Simulation summary

In experiments on SeO3 (P-421c), the volume is 15.32 Å³/atom (diffraction).
Q: What does r2SCAN meta-GGA give for SeO3 (R-3c, No. 167)?
A: The mean atomic volume is 9.5 Å^3/atom.

Q: What does HSE06 hybrid DFT give for ordered SrTe1.5Se1.5 (Cm, No. 8)?
A: The mean atomic volume is 29.1 Å^3/atom.

Q: What does MEAM (force field) give for MnCo4 (I4/m)?
A: The mean atomic volume is 11.2 Å^3/atom.

Q: What does MACE-MPA-0 (machine-learned potential) give for GaBiS2 (P-1, No. 2)?
A: The mean atomic volume is 23.3 Å^3/atom.

Task: estimate the DFT (PBEsol) result for Li4BaBiSb (P2/m, No. 10).
Answer: mean atomic volume 24.6 Å^3/atom

Q: What does MACE-MPA-0 (machine-learned potential) give for MnNi3Te4 (P-43m, No. 215) (remark: not the ground state)?
A: The mean atomic volume is 23.0 Å^3/atom.

Task: estimate the DFT (PBEsol) result for Pt2Zn4AlSi (P-6m2, No. 187).
Answer: mean atomic volume 15.1 Å^3/atom

Q: What does optB88-vdW give for Cs2TaCl4I2 (I4/mmm, No. 139)?
A: The mean atomic volume is 34.0 Å^3/atom.

Task: estimate the r²SCAN+D3(BJ) result for ordered Ta0.75Nb0.25Se2 (P-3m1, No. 164).
Answer: mean atomic volume 22.0 Å^3/atom

Q: What does HSE06 hybrid DFT give for EuZn2 (Imma, No. 74)?
A: The mean atomic volume is 23.5 Å^3/atom.

Q: What does DFT (PBEsol) give for LuBiO3 (Pnma, No. 62)?
A: The mean atomic volume is 14.2 Å^3/atom.

Q: What does r²SCAN+D3(BJ) give for RhNi3Se8 (P-3m1)?
A: The mean atomic volume is 18.3 Å^3/atom.